Calculations on Al4NPAs2 (space group P-42m, tetragonal) (-2% (001) biaxial strain) with HSE06 hybrid DFT yield a theoretical VBM–CBM gap of 0.4 eV.

With DFT-LDA, we obtain for W2Mo2Ru3Pt (space group Cmm2, orthorhombic) a theoretical VBM–CBM gap of 0.0 eV.

With HSE03, we obtain for FrFeF6 (space group R-3m) (on the lattice of FrRuF6) a theoretical VBM–CBM gap of 3.9 eV.

With DFT (PBEsol), we obtain for Cs2Ac2SeS3 (space group Pm, monoclinic) ([100] axis strained uniaxially by +1.6%) a theoretical VBM–CBM gap of 2.4 eV.

Calculations on Ag4Al3 (space group Immm, orthorhombic) (-1% (001) biaxial strain) with HSE06 hybrid DFT yield a theoretical VBM–CBM gap of 0.0 eV.

Calculations on Mg4TiAg (space group P4/mmm, tetragonal) with HSE06 hybrid DFT yield a theoretical VBM–CBM gap of 0.0 eV.

With HSE06 hybrid DFT, we obtain for Ta2NbRu (space group P4/mmm, tetragonal) (-2.25% (100) biaxial strain) a theoretical VBM–CBM gap of 0.0 eV.

With DFT-LDA, we obtain for ZrNb2C (space group Cmmm, orthorhombic) a theoretical VBM–CBM gap of 0.0 eV.

Calculations on In5P4As (space group I-4, tetragonal) with r2SCAN meta-GGA yield a theoretical VBM–CBM gap of 0.8 eV.

With rVV10, we obtain for As (space group C2/m) a theoretical VBM–CBM gap of 0.0 eV. When As (Cmce) is measured, the band gap is 0.29 eV (quoted from a scanning tunnelling study).

With HSE06 hybrid DFT, we obtain for MgGeN2 (space group R-3m) a theoretical VBM–CBM gap of 3.8 eV. As measured, MgGeN2 (Pna21) has a band gap of 4.28 eV (film, optical transmittance).

Calculations on Hf2ScN (space group P63/mmc, hexagonal) ([11-20] axis strained uniaxially by +2.4%) with HSE06 hybrid DFT yield a theoretical VBM–CBM gap of 0.0 eV.

With DD-r2SCANH, we obtain for CsRbNaIrCl6 (space group F-43m, cubic) a theoretical VBM–CBM gap of 4.9 eV.

With HSE06 hybrid DFT, we obtain for SrP (space group P-6m2, hexagonal) a theoretical VBM–CBM gap of 1.1 eV.

Calculations on LaCoNiGa5 (space group Imm2, orthorhombic) with BLYP yield a theoretical VBM–CBM gap of 0.0 eV.

With PBEsol+D3(BJ), we obtain for SrS2 (space group I4/mcm, tetragonal) a theoretical VBM–CBM gap of 1.0 eV. As measured, SrS2 (C2/c) has a band gap of 2.47 eV (nanostructure, diffuse reflectance).